| Crystal | Space group | Case | Method | Remark | Result | experiment |
|---|---|---|---|---|---|---|
| TiMo2SSe5 | P3m1 | - | LDA | doubtful | density of states N(E) averaged over approximately E<sub>F</sub> ± 0.2 eV 0.476 states/eV per atom | - |
| Co<sub>3</sub>Al<sub>2</sub> | P4/mmm | - | PBEsol+SOC | - | density of states N(E) averaged over approximately E<sub>F</sub> ± 0.2 eV 0.679 states/eV per atom; largest atomic spin magnetic moment 1.777 μB; magnitude of the largest atomic orbital magnetic moment 0.072 μB | - |
| YScAu<sub>2</sub>Cd<sub>2</sub> | P4/mmm | -3% isotropic strain within the (110) plane | r²SCAN | - | density of states N(E) averaged over approximately E<sub>F</sub> ± 0.2 eV 0.428 states/eV per atom; total energy per atom referenced to zero strain 24.57 meV/atom; mean in-plane stress σ<sub>∥</sub> (positive = tensile) -6.530 GPa | - |
| NiZn<sub>2</sub>Ga | P6<sub>3</sub>/mmc | - | GGA-PBEsol | - | density of states N(E) averaged over approximately E<sub>F</sub> ± 0.2 eV 0.258 states/eV per atom | - |
| Zr<sub>2</sub>CoGe<sub>2</sub> | C2/m | under 10 GPa pressure | GGA-PBEsol | - | density of states N(E) averaged over approximately E<sub>F</sub> ± 0.2 eV 0.563 states/eV per atom | - |
| Hf2CrMn | Fm-3m | -2% uniaxial strain along [111] | LDA | - | density of states N(E) averaged over approximately E<sub>F</sub> ± 0.2 eV 1.394 states/eV per atom; Fermi velocity averaged over the Fermi surface 3.378 10⁵ m/s; spin polarisation in the vicinity of the Fermi level -42.37 %; largest atomic spin magnetic moment 1.389 μB; total energy per atom referenced to zero strain 2.891 meV/atom; uniaxial stress (+ tensile, − compressive) -2.707 GPa | - |
| Ba2Pt3CuSn4 | P-4m2 | at 1 GPa | HSEsol | - | density of states N(E) averaged over approximately E<sub>F</sub> ± 0.2 eV 0.409 states/eV per atom | - |
| D03 Fe<sub>3</sub>Si | - | - | revTPSS | - | density of states N(E) averaged over approximately E<sub>F</sub> ± 0.2 eV 0.718 states/eV per atom; Fermi velocity averaged over the Fermi surface 2.712 10⁵ m/s; spin polarisation in the vicinity of the Fermi level -8.96 %; largest atomic spin magnetic moment 2.495 μB | ordered moment 1.2 μB (for Fe) |
| Ta<sub>3</sub>WO<sub>6</sub> | R3 | - | GGA-PBEsol | - | density of states N(E) averaged over approximately E<sub>F</sub> ± 0.2 eV 0.551 states/eV per atom | - |
| Ti<sub>2</sub>PdAuGa<sub>4</sub> | Amm2 | - | revTPSS | - | density of states N(E) averaged over approximately E<sub>F</sub> ± 0.2 eV 0.732 states/eV per atom | - |
| RbPrS2 | R-3m | +1.5% biaxial strain in the (0001) plane, other dimensions held | GGA-PBEsol | - | density of states N(E) averaged over approximately E<sub>F</sub> ± 0.2 eV 2.162 states/eV per atom; Fermi velocity averaged over the Fermi surface 0.400 10⁵ m/s; spin polarisation in the vicinity of the Fermi level 100 %; largest atomic spin magnetic moment 1.914 μB; total energy per atom referenced to zero strain 3.953 meV/atom; mean in-plane stress σ<sub>∥</sub> (positive = tensile) 1.428 GPa | - |
| face-centered cubic Ag | - | (111)-plane biaxial strain: +1.5%, cell clamped out of plane | MS-PBEl | - | density of states N(E) averaged over approximately E<sub>F</sub> ± 0.2 eV 0.268 states/eV per atom; Fermi velocity averaged over the Fermi surface 14.20 10⁵ m/s; total energy per atom referenced to zero strain 5.075 meV/atom; mean in-plane stress σ<sub>∥</sub> (positive = tensile) 3.133 GPa | - |
| HgInPb | C2/m | - | WC | - | density of states N(E) averaged over approximately E<sub>F</sub> ± 0.2 eV 0.450 states/eV per atom | - |
| Ti7Ni | I4/mmm | - | BEEF-vdW | - | density of states N(E) averaged over approximately E<sub>F</sub> ± 0.2 eV 1.777 states/eV per atom | - |
| FePd<sub>2</sub>Se<sub>2</sub> | Ibam | -2.4% uniaxial deformation along [010] | EV93 | - | density of states N(E) averaged over approximately E<sub>F</sub> ± 0.2 eV 0.461 states/eV per atom; spin polarisation in the vicinity of the Fermi level -17.60 %; largest atomic spin magnetic moment 0.628 μB | - |
| Au<sub>2</sub>CuPbSe<sub>4</sub> | I-42m | - | rMS-RPBEl | - | density of states N(E) averaged over approximately E<sub>F</sub> ± 0.2 eV 0.571 states/eV per atom | - |
| CuNi<sub>2</sub>Se<sub>4</sub> | C2/m | in the CuFe<sub>2</sub>Se<sub>4</sub> lattice | r2SCAN+rVV10 | - | density of states N(E) averaged over approximately E<sub>F</sub> ± 0.2 eV 0.596 states/eV per atom | - |
| Sc<sub>4</sub>FeCo | P4/mmm | - | LDA | - | density of states N(E) averaged over approximately E<sub>F</sub> ± 0.2 eV 0.891 states/eV per atom; largest atomic spin magnetic moment 0.001 μB | - |
| Zr<sub>6</sub>RuRh | I4/mmm | (001)-plane biaxial strain: -3.6%, cell clamped out of plane | r²SCAN | - | density of states N(E) averaged over approximately E<sub>F</sub> ± 0.2 eV 0.789 states/eV per atom; total energy per atom referenced to zero strain 51.14 meV/atom; mean in-plane stress σ<sub>∥</sub> (positive = tensile) -12.16 GPa | - |
| Zr<sub>4</sub>GaSi | I422 | under 6 GPa pressure | optPBE-vdW | - | density of states N(E) averaged over approximately E<sub>F</sub> ± 0.2 eV 0.739 states/eV per atom | - |
| CdPbBiSb | I212121 | - | HSE | - | density of states N(E) averaged over approximately E<sub>F</sub> ± 0.2 eV 0.051 states/eV per atom | - |
| In<sub>4</sub>SSe<sub>5</sub> | C2/m | - | r²SCAN | - | density of states N(E) averaged over approximately E<sub>F</sub> ± 0.2 eV 0.068 states/eV per atom | - |
| Al$_{2}$GaInSb$_{4}$ | P222 | sheared by +2.25% between the [010] and [100] axes | r2SCAN-L | - | density of states N(E) averaged over approximately E<sub>F</sub> ± 0.2 eV 0.369 states/eV per atom | - |
| VNi<sub>2</sub>Si<sub>2</sub> | I4/mmm | - | WC | - | density of states N(E) averaged over approximately E<sub>F</sub> ± 0.2 eV 0.477 states/eV per atom; spin polarisation in the vicinity of the Fermi level -27.81 %; largest atomic spin magnetic moment 0.924 μB | - |
| MoCu<sub>2</sub>B<sub>4</sub> | Immm | +2.25% [010] uniaxial strain, lateral dimensions fixed | r²SCAN | - | density of states N(E) averaged over approximately E<sub>F</sub> ± 0.2 eV 0.553 states/eV per atom; total energy per atom referenced to zero strain 4.496 meV/atom; uniaxial stress (+ tensile, − compressive) 7.221 GPa | - |
| Mg3La4Ge | P4/mmm | - | r²SCAN | - | density of states N(E) averaged over approximately E<sub>F</sub> ± 0.2 eV 0.937 states/eV per atom | - |
| RuMo4Ni | P3m1 | at 10 GPa | vdW-DF-cx | - | density of states N(E) averaged over approximately E<sub>F</sub> ± 0.2 eV 0.943 states/eV per atom | - |
| Au5SbS4 | P-1 | - | GGA-PBEsol | - | density of states N(E) averaged over approximately E<sub>F</sub> ± 0.2 eV 0.103 states/eV per atom | - |
| LaFe<sub>2</sub>Pb | P6<sub>3</sub>/mmc | - | LDA | - | density of states N(E) averaged over approximately E<sub>F</sub> ± 0.2 eV 0.976 states/eV per atom; spin polarisation in the vicinity of the Fermi level -19.99 %; isotropic shear modulus μ (Hill approximation) 26.30 GPa; VRH Young's modulus 71.59 GPa; elastic constant C<sub>11</sub> 157.1 GPa; elastic constant C<sub>12</sub> 124.4 GPa | - |
| Sc2NbAs3 | I4/mmm | - | SCAN+rVV10 | doubtful: the cell isn't fully relaxed | density of states N(E) averaged over approximately E<sub>F</sub> ± 0.2 eV 0.531 states/eV per atom | - |
| TaMoCo<sub>3</sub>Ni<sub>3</sub> | Amm2 | - | r2SCAN+rVV10 | - | density of states N(E) averaged over approximately E<sub>F</sub> ± 0.2 eV 0.623 states/eV per atom | - |
| Ba<sub>4</sub>AsTe<sub>3</sub> | Pm-3m | - | LDA | - | density of states N(E) averaged over approximately E<sub>F</sub> ± 0.2 eV 0.647 states/eV per atom | - |